We ran r²SCAN on Hf₂MoWO₁₀ [Pm, #6] (remark: doubtful) and found that its unit-cell parameter a is 6.433 Å and its average bond length from Mo to its 6 closest atoms is 1.976 Å. We ran r²SCAN on Mn substituting for Ir in Ca5Ir3O12 [P-62m] (1 in 6) and found that its unit-cell parameter a is 9.374 Å, its unit cell dimension c is 3.185 Å, its avg. dopant–NN distance (6 neighbors) is 1.946 Å and its lattice volume change on a per-atom basis is -0.441 %. When substitutional iron on the titanium site (Fe_Ti) (6-fold site) in epsilon-TiO (1 of 18 replaced) is calculated with r²SCAN, the unit-cell parameter a is 4.982 Å, the unit cell dimension c is 2.869 Å, the avg. dopant–NN distance (6 neighbors) is 2.136 Å and the lattice volume change on a per-atom basis is 0.194 %. When substitutional tin on the indium site (Sn_In) (site 1 of 4) in In₄GaAlSb₆ [C2, #5] (doped with 12.5% tin) is calculated with r²SCAN (remark: doubtful: the cells may differ in a second way, such as a distortion that only some of them made, so their differences needn't come from the stated change), the unit-cell parameter a is 8.109 Å, the b-axis length is 24.25 Å, the unit cell dimension c is 3.252 Å, the avg. dopant–NN distance (6 neighbors) is 3.098 Å and the lattice volume change on a per-atom basis is 1.331 %. When substitutional chlorine on the bromine site (Cl_Br) in KHBr₂ [I4/mcm, #140] (1 of 16 replaced) is calculated with HSE06, the unit-cell parameter a is 7.413 Å, the unit cell dimension c is 8.394 Å, the average distance from the dopant atom to the nearest neighboring atom is 1.382 Å and the lattice volume change on a per-atom basis is -0.199 %. When substitutional iron on the gallium site (Fe_Ga) in ScGa₂AlN₄ [Cmmm, #65] (1 of 8 replaced) is calculated with r²SCAN, the unit-cell parameter a is 6.024 Å, the b-axis length is 8.466 Å, the unit cell dimension c is 3.020 Å, the avg. dopant–NN distance (6 neighbors) is 2.145 Å and the lattice volume change on a per-atom basis is 0.182 %. We ran r²SCAN on substitutional antimony on the arsenic site (Sb_As) in Rh₂Ni₂AsP [P4mm, #99] (1 of 4 replaced) and found that its unit-cell parameter a is 3.555 Å, its unit cell dimension c is 6.059 Å, its avg. dopant–NN distance (9 neighbors) is 2.567 Å and its lattice volume change on a per-atom basis is 2.314 %. In experiments on W2B (I4/mcm), a = 5.568, c = 4.744 Å (diffraction). We ran r²SCAN on W₂B [I4/mcm, #140] and found that its unit-cell parameter a is 5.559 Å and its unit cell dimension c is 4.761 Å. When substitutional barium on the calcium site (Ba_Ca) in Sr₅Ca [Pmmn, #59] (1 of 4 replaced) is calculated with r²SCAN, the unit-cell parameter a is 6.216 Å, the b-axis length is 12.41 Å, the unit cell dimension c is 8.642 Å, the avg. dopant–NN distance (12 neighbors) is 4.339 Å and the lattice volume change on a per-atom basis is 1.422 %. We ran r²SCAN on MgIrCuAl [F-43m, #216] and found that its unit-cell parameter a is 6.056 Å. We ran r²SCAN+D3(BJ) on substitutional sulfur on the selenium site (S_Se) (site 6 of 7) in Hf₃Zr₂Se₇Te₃ [P3m1, #156] (1 of 21 replaced) and found that its unit-cell parameter a is 3.819 Å, its unit cell dimension c is 31.93 Å, its avg. dopant–NN distance (3 neighbors) is 2.532 Å and its lattice volume change on a per-atom basis is -0.340 %. When Mg₆Bi₂N [Fm-3m, #225] is calculated with r²SCAN, the unit-cell parameter a is 9.012 Å. When substitutional phosphorus on the bismuth site (P_Bi) in rhombohedral BiFeO₃ (1 of 8 replaced) is calculated with HSE06, the unit-cell parameter a is 5.573 Å, the unit cell dimension c is 14.18 Å, the avg. dopant–NN distance (6 neighbors) is 2.257 Å and the lattice volume change on a per-atom basis is 1.219 %. We ran r²SCAN on substitutional nickel on the copper site (Ni_Cu) (site 2 of 2) in Cu₆InSn [P-6m2, #187] (1 of 18 replaced) and found that its unit-cell parameter a is 5.470 Å, its unit cell dimension c is 4.295 Å, its avg. dopant–NN distance (12 neighbors) is 2.673 Å and its lattice volume change on a per-atom basis is -0.642 %. We ran r²SCAN on Nb₅Ge₂Sb [I4/mcm, #140] and found that its unit-cell parameter a is 6.813 Å and its unit cell dimension c is 12.14 Å. When substitutional sulfur on the oxygen site (S_O) (site 1 of 2) in Ba₂SrFeO₆ [I4/m, #87] (1 of 24 replaced) is calculated with PBEsol, the unit-cell parameter a is 5.906 Å, the unit cell dimension c is 8.578 Å, the average distance from the dopant atom to the nearest neighboring atom is 2.195 Å and the lattice volume change on a per-atom basis is 2.864 %. When MgNiSi [Pnma, #62] is calculated with r²SCAN, the unit-cell parameter a is 6.353 Å, the b-axis length is 3.951 Å, the unit cell dimension c is 6.722 Å, the mass density is 4.373 g/cm^3, the nearest-neighbor distance averaged over all atoms is 2.434 Å and the minimum interatomic distance is 2.304 Å. We ran PBEsol on Sb substituting for Ge (site 6 of 8) in Ge8S3SeTe4 [Cm] (6.25% Sb) and found that its unit-cell parameter a is 17.75 Å, its b-axis length is 4.028 Å, its unit cell dimension c is 12.84 Å, its avg. dopant–NN distance (3 neighbors) is 2.752 Å and its lattice volume change on a per-atom basis is 0.455 %. We ran HSE06 on Se substituting for S (site 2 of 10) in AgZn3InS5 [P1] (1 in 20) and found that its unit-cell parameter a is 6.477 Å, its b-axis length is 6.843 Å, its unit cell dimension c is 10.47 Å, its avg. dopant–NN distance (4 neighbors) is 2.473 Å and its lattice volume change on a per-atom basis is 0.820 %. We ran r²SCAN on substitutional sulfur on the oxygen site (S_O) in Ba₂LiOsO₆ [Fm-3m, #225] (doped with 4.17% sulfur) and found that its unit-cell parameter a is 8.183 Å, its average distance from the dopant atom to the nearest neighboring atom is 2.265 Å and its lattice volume change on a per-atom basis is 3.395 %. We ran r²SCAN on substitutional nitrogen on the oxygen site (N_O) in CdO [I4/mcm, #140] (1 of 16 replaced) and found that its unit-cell parameter a is 7.661 Å, its unit cell dimension c is 4.681 Å, its avg. dopant–NN distance (5 neighbors) is 2.254 Å and its lattice volume change on a per-atom basis is -0.026 %. We ran r²SCAN on LaSc₂Ni [P4/mmm, #123] and found that its unit-cell parameter a is 3.262 Å, its unit cell dimension c is 8.591 Å, its mass density is 5.223 g/cm^3, its nearest-neighbor distance averaged over all atoms is 2.869 Å and its minimum interatomic distance is 2.738 Å. We ran r²SCAN on Ti₄NiZn [P4/mmm, #123] and found that its unit-cell parameter a is 2.981 Å, its unit cell dimension c is 10.30 Å, its mass density is 5.723 g/cm^3, its nearest-neighbor distance averaged over all atoms is 2.681 Å and its minimum interatomic distance is 2.610 Å. We ran r²SCAN on Sr₂MgNiIn₆ [P-3m1, #164] and found that its unit-cell parameter a is 6.948 Å, its unit cell dimension c is 6.305 Å, its mass density is 5.968 g/cm^3, its nearest-neighbor distance averaged over all atoms is 2.785 Å and its minimum interatomic distance is 2.551 Å.